DFT results

formula, symmetry, case, theory, remark, result, lab value
SnTe3, P4/mmm, -, PET-OMat-S (machine-learned potential), -, softest optical mode frequency at q = 0 (negative if unstable) -41.30 cm^-1, -
Ruddlesden-Popper SnBa2O4, -, -, MS1, -, volume 16.6 A^3/atom, volume = 16.17 Å³/atom (diffraction)
B4N2AsP, Pm, -, HSE12s, doubtful, calculated E_g 0.47 eV, -
Lu2CN2O2, P-3m1, -, HSE06+BSE, doubtful, exciton binding energy (lowest direct state) 0.584 eV; refractive index n at 589 nm with electron-hole interaction 2.084, -
MgYNO, P4/mmm, -, DFT (PBEsol), -, electron band mass 0.24 m_e, -
MgH4O2Br2, C2/m, on the lattice of MgH4O2I2, r2SCAN meta-GGA, without LO-TO splitting, highest Γ-point phonon frequency 3704 cm^-1, -
Al2Ni3As, R-3m, -, r2SCAN meta-GGA, -, ΔH_f -0.33 eV atom⁻¹, -
Zn3Cd3S5Se, P3m1, -, DFT (PBEsol), -, directionally averaged hole effective mass (harmonic mean) 0.340 m_e; polycrystalline shear modulus in the Voigt-Reuss-Hill approximation 22.96 GPa; modulus of elasticity (Hill average) 61.70 GPa; C11 95.31 GPa; C12 51.57 GPa, -
Y4SiGe3, Cm, -, rev-vdW-DF2, -, density of states within about 0.4 eV of the Fermi energy 0.529 states/eV per atom, -
BiIrTi6, Pm-3, -, r2SCAN meta-GGA, without LO-TO splitting, highest Γ-point phonon frequency 319 cm^-1, -
AlInZr2, P4/mmm, under biaxial strain of -1% in the (100) plane, DFT (PBEsol), -, volume 19.8 A^3/atom, -
Mg4ZnS5, R3m, -, SevenNet-l3i5+D3(BJ) (machine-learned potential), without LO-TO splitting, highest Γ-point phonon frequency 418 cm^-1, -
TiTaN, P4/nmm, -, HSE06 hybrid DFT, -, softest optical mode frequency at q = 0 (negative if unstable) 113.3 cm^-1, -
Ti3N4, C2/m, -, r2SCAN meta-GGA, -, ΔH_f -1.69 eV atom⁻¹, -
InGa2Te2Se, Cm, -3% biaxial strain in the (001) plane, DFT-LDA, -, calculated E_g 0.95 eV, -
Pt2Pd3Mg, P-3m1, -, PET-OMat-S (machine-learned potential), -, C11 249.9 GPa; C12 138.8 GPa; C13 89.40 GPa; C33 313.0 GPa; C44 23.44 GPa, -